Computed values

Task: estimate the r²SCAN result for tetragonal NbPd$_{2}$Al (P4/mmm, no. 123).
Answer: calculated VBM–CBM gap 0.0 eV

Task: estimate the GW (G₀W₀@r2SCAN) result for InAl4PAs4 (R3m) (+3% biaxial strain in the (0001) plane, other dimensions held).
Answer: calculated VBM–CBM gap 1.6 eV

Task: estimate the HSEsol+SOC result for InGa7Se6S2 (P3m1) (+1% uniaxial strain along [11-20]).
Answer: calculated VBM–CBM gap 1.6 eV

Q: What does r²SCAN give for rhombohedral Au$_{2}$In$_{2}$BiSb (R3m, no. 160)?
A: The calculated VBM–CBM gap is 0.0 eV.

Task: estimate the HSE result for orthorhombic AgAlO$_{2}$ ((001)-plane biaxial strain: -3.6%, cell clamped out of plane).
Answer: calculated VBM–CBM gap 2.5 eV
Experiment gives unstrained AgAlO2 (Pna21) a band gap of 2.95 eV (powder).

Q: What does GW (G₀W₀@PBE) give for rhombohedral Sr$_{2}$TlInCl$_{6}$ (R3, no. 146)?
A: The calculated VBM–CBM gap is 5.7 eV.

Q: What does HSE give for tetragonal Hg$_{2}$MgSe$_{2}$Te (I$\bar{4}$m2, no. 119)?
A: The calculated VBM–CBM gap is 0.7 eV.

Task: estimate the OFR2 result for orthorhombic ReIr$_{5}$ (Cmmm, no. 65) (biaxial ε$_{∥}$ = +3%, (001) plane).
Answer: calculated VBM–CBM gap 0.0 eV